Calculations on W₃MoSe₈ (P6̄m2, #187) (+1.2% (0001) biaxial strain) with rVV10 (remark: without LO-TO splitting) yield a highest Γ-point phonon frequency of 327 cm⁻¹.
Calculations on Cs₄TlI₄Cl (I4, #79) (+1.6% [100] uniaxial strain, lateral dimensions fixed) with DD-RSH-CAM yield a calculated direct band gap of 6.221 eV.
Calculations on tellurobismuthite (bismuth telluride) with r2SCAN+rVV10 yield a volume of 35.0 Å3/atom. When it is measured, the volume is 33.95 Å³/atom (diffraction).
With HSE03, we obtain for Sc₄RhPd₃ (P4/mmm, #123) a calculated band gap of 0.00 eV.
Calculations on AlB2-type hafnium diboride (P6/mmm, #191) with GGA-PBEsol yield a lowest Γ-point phonon frequency excluding acoustic modes (imaginary reported as negative) of 451.4 cm⁻¹.
With r2SCAN+D3(BJ), we obtain for Zn2ZrO4 (Imma) (remark: without LO-TO splitting) a highest Γ-point phonon frequency of 675 cm⁻¹.
With GGA-PBEsol, we obtain for Ag₂SiSeTe₂ (Cmc2₁, #36) a lowest Γ-point phonon frequency excluding acoustic modes (imaginary reported as negative) of 22.89 cm⁻¹, a mean κ_lat (T = 300 K) of 0.660 W m⁻¹ K⁻¹ and a κ_l,avg (300 K, no isotope scattering) of 0.667 W m⁻¹ K⁻¹.
With WC, we obtain for IrSb (P63/mmc) a near-Fermi-level density of states (DOS, window half-width ≈ 0.2 eV) of 0.489 states/eV per atom and a mean carrier speed at the Fermi energy of 7.254 10⁵ m/s.